Computed values

formula & symmetry & system & functional & remark & result & measured \\
\hline
YHOS & P21/m & - & r2SCAN+D3(BJ)-ATM & - & volume 15.3 Å³/atom & - \\
HfY2MgO6 & P21/c & - & r2SCAN+D3(BJ)-ATM & - & calculated widest gap near the Fermi level 5.410 eV; calculated gap between filled and empty levels 5.410 eV & - \\
Al5InCaBa4 & P-6m2 & substitutional Si on the Al site (4-fold site), 1 of 20 replaced & HSE & - & substitution energy -0.12 eV & - \\
Nb2Ti3 & I4/mmm & neutral Nb vacancy defect, 25-atom supercell & HSE & - & density of states within about 0.4 eV of the Fermi level 0.887 states/eV per atom & - \\
Ti4MgO8 & F-43m & - & PET-OMat-S (machine-learned potential) & - & volume 11.8 Å³/atom & - \\
Cu2AgPd3 & P-3m1 & (10-10) surface plane, film thickness 9.4 Å & TM & doubtful: it includes the strain energy of another functional's geometry & surface energy 1.97 J/m2 & - \\
In4Se3S & - & nanosheet & r²SCAN & doubtful & electron affinity 4.27 eV & - \\
Pb2MoO5 & I4mm & - & HSE & - & calculated band gap 3.31 eV & Pb2MoO5 (C2/m): band gap = 4.25 eV (single crystal, optical absorption edge) \\
Mg2SrF6 & P-31m & (10-11) surface plane, film thickness 13.6 Å & HSE12 & - & calculated smallest direct gap 8.922 eV & - \\
Sn7SiGe8 & P1 & neutral Ge vacancy (site 6 of 8), 32-atom cell & SG4 & - & calculated gap between filled and empty levels 0.000 eV & - \\
Co8WNb2Ta & P3m1 & substitutional Zr on the Nb site (next to 12 Co, 1 Nb and 3 W), 1 of 6 replaced & r2SCAN+SOC & doubtful: it includes the strain energy of another functional's geometry & substitution energy -0.12 eV & - \\
Co2MoTi3SiGe2 & Pm & - & BEEF-vdW & doubtful: the cell and its end members may not have kept one structure & energy of mixing from Ti3MoCo2Si3 and Ti3MoCo2Ge3 in the Amm2 structure 11.69 meV/atom & - \\